Simulation summary

* PtS₄Ti (P-3m1): HSE06+D3 calculated energy gap 0.88 eV
* SSeSn₄Te₂ (P4/mmm): hybrid DFT (HSE06) calculated energy gap 0.00 eV
* naphthalene (C₁₀H₈): HSE06+D3(BJ) calculated energy gap 3.89 eV; vs expt.: band gap = 5.5 eV (upper end of the quoted range of measured gaps)
* ilmenite-type LiNbO3 (R-3): PBE0 calculated energy gap 6.37 eV; vs expt.: LiNbO3 (R3c): band gap = 4.0 eV (approximate)